Computed values

According to PBE, perovskite-type YRh3B has a mean atomic volume of 14.8 Å³ per atom. When it is measured, the volume is 14.44 Å³/atom (diffraction).
At the r²SCAN level, YScO3 in R-3 shows a mean atomic volume of 13.0 Å³ per atom.